{"compound": "ordered Sn0.5Si0.5O2", "space_group": "F-43m", "method": "GGA-PBE", "K0 [GPa]": 98}
{"compound": "B2 RuAl", "space_group": "Pm-3m", "lab value": "bulk modulus 208 GPa", "method": "GGA-PBEsol", "K0 [GPa]": 220}
{"compound": "tungsten molybdenum silicide W2MoSi6", "space_group": "C222", "method": "GGA-PBEsol", "K0 [GPa]": 230}
{"compound": "Zr4Nb2C3N3", "space_group": "P-3m1", "method": "PET-OMat-S (machine-learned potential)", "K0 [GPa]": 246}
{"compound": "intermetallic AgCuAl2", "space_group": "Imm2", "method": "PET-OMat-S (machine-learned potential)", "K0 [GPa]": 98}
{"compound": "Cd2Hg3S3Se2", "space_group": "R3m", "method": "PET-OMAD-S (machine-learned potential)", "K0 [GPa]": 55}
{"compound": "ordered W0.25Mo0.75S2", "space_group": "Cm", "method": "PBE+D3(BJ)", "K0 [GPa]": 62}
{"compound": "magnesium titanium oxide MgTiO3", "space_group": "C2/c", "lab value": "MgTiO3 (R-3): bulk modulus 161 GPa (single crystal, high-pressure single-crystal X-ray diffraction)", "method": "rigid-ion Morse (force field)", "K0 [GPa]": 72}
{"compound": "Mg6WSO12", "space_group": "R-3", "method": "GGA-PBEsol", "K0 [GPa]": 150}
{"compound": "Pd", "lab value": "bulk modulus 180 GPa (fcc)", "method": "PET-OMat-S (machine-learned potential)", "K0 [GPa]": 159}
{"compound": "δ′-NbN", "space_group": "P63/mmc", "system": "initialized in the P63/mmc phase", "lab value": "NbN (hexagonal epsilon-NbN, P63/mmc): bulk modulus 360 GPa (powder, synchrotron XRD in diamond-anvil cell)", "method": "r²SCAN", "K0 [GPa]": 334}
{"compound": "ZnCdGaIn3O8", "space_group": "R3m", "method": "GGA-PBEsol", "K0 [GPa]": 149}